compound & symmetry & system & theory & remark & volume [Å³/atom] & measured \\
\hline
Mg2SnGeN4 & Pc & +2% biaxial strain in the (001) plane & PET-OMat-S (machine-learned potential) & - & 13.5 & - \\
Ti4InAlC2 & P-6m2 & +1.5% biaxial strain in the (0001) plane & PBE & - & 14.9 & - \\
Rb2Pd3Se4 & Fddd & - & PET-MAD-S 1.6 (machine-learned potential) & - & 27.3 & - \\
Ta3S4 & C2/m & -1% uniaxial strain along [100] & PET-OMat-S (machine-learned potential) & - & 17.5 & - \\
O6 Sc1 Sn2 Ta1 & Amm2 & - & PBEsol & - & 13.6 & - \\
Hf1 Mo2 Si8 Ti1 & Pm & +1.6% biaxial strain in the (100) plane & r2SCAN & - & 15.0 & - \\
Cu1 Ge1 Te2 & P4/mmm & - & PBEsol & - & 22.4 & - \\
Ga1 In1 S6 Sc2 & Cm & -1% biaxial strain in the (001) plane & PET-OMat-S (machine-learned potential) & - & 22.2 & - \\
HfTi3Si4 & Pmmm & +4.5% biaxial strain in the (010) plane & PBE & - & 15.6 & - \\
ordered CdS0.5Te0.5 & R3m & - & Stillinger-Weber (force field) & - & 29.1 & - \\
orthorhombic tridymite (SiO2) & C2221 & +1.2% uniaxial strain along [100] & non-SCC DFTB (tight binding) & - & 14.1 & unstrained SiO2 (C2221): volume 15.08 Å³/atom (diffraction) \\
F1 K1 N2 W1 & P4/mmm & - & r2SCAN & - & 13.2 & - \\
Ge3 S2 Se1 & P-3m1 & - & PBE & - & 21.2 & - \\
ordered Al0.625Ga0.375 & C2/m & - & PET-OMAD-S (machine-learned potential) & doubtful & 16.5 & - \\
O8 Ta1 V3 & Pmmm & - & PBE & - & 10.7 & - \\
Co1 Mn1 & R-3m & -2% uniaxial strain along [11-20] & PBE & - & 10.4 & - \\
Ni3Cu3Sn2 & R-3m & at 10 GPa & PET-OMat-S (machine-learned potential) & - & 12.8 & - \\
β-Ge3N4 & - & +1.5% uniaxial strain along [1-100] & PBEsol & - & 12.5 & - \\
Hf3ZrO8 & Amm2 & -0.8% uniaxial strain along [100] & PBEsol & - & 10.9 & - \\
Cd3SSe2 & Cc & - & PBE+D3(BJ) & - & 27.6 & - \\
Hf3Ge2 & P4/mbm & +3.6% uniaxial strain along [110] & PBEsol & - & 18.6 & - \\
Ni1 Ru3 & P-6m2 & +1% biaxial strain in the (0001) plane & PBE & - & 13.4 & - \\
Ni2 O6 Sr1 Zr1 & P4/mmm & at 12 GPa & MACE-MPA-0 (machine-learned potential) & - & 10.3 & - \\
O4 S1 Ta2 & C2/m & at 6 GPa & PBEsol & - & 19.7 & - \\
Mo3AlC2 & P63/mmc & +1.2% biaxial strain in the (0001) plane & PBEsol & - & 12.4 & - \\
Al1 Co2 In1 O5 & P63/mmc & - & PBE+U & - & 11.8 & - \\
Al2 Bi1 La1 O6 & Fm-3m & - & PBEsol & - & 10.7 & - \\
Nb1 O4 Ti1 & I-4m2 & - & PBEsol & - & 12.1 & - \\
Ge1 Hf2 N8 Si2 Zr1 & C2 & +2% uniaxial strain along [010] & PBEsol & - & 12.0 & - \\
ordered Ga0.25Al0.75As & Amm2 & - & PBEsol & - & 22.8 & - \\
Ag2 Ni1 Sn1 & Pmmn & - & PBEsol & - & 16.1 & - \\
rock-salt AgF & Fm-3m & +1.5% biaxial strain in the (001) plane & PBE & - & 15.9 & unstrained AgF (Fm-3m): volume 14.89 Å³/atom (diffraction) \\